First-principles data

Q: What does GGA-PBE give for SnSiGe2 in R3m?
A: The V/N is 25.8 Å3/atom.

Task: estimate the PET-OMat-S (machine-learned potential) result for Ni3Sn in Pmmn.
Answer: V/N 12.9 Å3/atom
When Ni3Sn (Fm-3m) is measured, the volume is 13.37 Å³/atom (diffraction).

Q: What does SevenNet-l3i5 (machine-learned potential) give for BaSrHfTiO6 in F-43m?
A: The V/N is 13.6 Å3/atom.

Q: What does PET-OMat-S (machine-learned potential) give for Si4Sn3Ge in P-43m?
A: The V/N is 26.4 Å3/atom.

Q: What does MACE-MPA-0 (machine-learned potential) give for K12C2TeSe in P2/m?
A: The V/N is 48.5 Å3/atom.

Task: estimate the GGA-PBEsol result for Hf2GeSi3 in C2.
Answer: V/N 16.2 Å3/atom

Task: estimate the GGA-PBEsol result for scandium indium nitride (Sc3InN4) in R-3m.
Answer: V/N 11.5 Å3/atom

Task: estimate the GGA-PBE result for SnGe2Si5 in Amm2.
Answer: V/N 22.9 Å3/atom

Task: estimate the PBE+D3(BJ) result for tantalum molybdenum selenide (TaMoSe4) in Cm.
Answer: V/N 20.3 Å3/atom

Q: What does r2SCAN+D3(BJ) give for In2TeSe in R3m?
A: The V/N is 32.6 Å3/atom.

Q: What does PET-OMat-S (machine-learned potential) give for titanium molybdenum nitride (TiMoN) in I41md?
A: The V/N is 12.4 Å3/atom.

Task: estimate the PBE+D3(BJ) result for Sb8Te3Se2S7 in Pm.
Answer: V/N 26.1 Å3/atom

Task: estimate the MACE-MPA-0 (machine-learned potential) result for Ag5PS4I2 in Amm2.
Answer: V/N 25.7 Å3/atom

Q: What does PET-OMAD-S (machine-learned potential) give for CsSn2Cl5 in I4/mcm?
A: The V/N is 29.4 Å3/atom.
In experiments on it, the volume is 30.91 Å³/atom (diffraction).

Q: What does GGA-PBE give for tin lead selenide (SnPb3Se4) in Pm-3m?
A: The V/N is 29.5 Å3/atom.

Task: estimate the GGA-PBE result for Cs2IBr in P4/mmm.
Answer: V/N 47.0 Å3/atom

Task: estimate the PET-OMat-S (machine-learned potential) result for hexagonal WSi2.
Answer: V/N 13.6 Å3/atom
Measurements on WSi2 (I4/mmm) find a volume of 13.48 Å³/atom (diffraction).

Q: What does EAM (force field) give for D022 TiAl3 (remark: doubtful: it relaxed to a cell whose proportions differ from the given one's by over 8%)?
A: The V/N is 17.1 Å3/atom.

Q: What does PET-OMat-S (machine-learned potential) give for wurtzite InAs in P63mc?
A: The V/N is 29.7 Å3/atom.
In the lab, InAs (F-43m) shows a volume of 27.79 Å³/atom (diffraction).

Q: What does GGA-PBEsol give for Ta3NbN4O4 in P1?
A: The V/N is 10.6 Å3/atom.

Task: estimate the GGA-PBE result for SnSi2CGe2 in Imm2.
Answer: V/N 19.7 Å3/atom

Task: estimate the rev-vdW-DF2 result for ScHfAg2 in P4/mmm.
Answer: V/N 19.7 Å3/atom

Q: What does PET-MAD-S 1.6 (machine-learned potential) give for cesium sodium fluoride (CsNaF3) in Pm-3m?
A: The V/N is 17.8 Å3/atom.

Task: estimate the GGA-PBEsol result for Al2Ga2P3As in Cm.
Answer: V/N 20.9 Å3/atom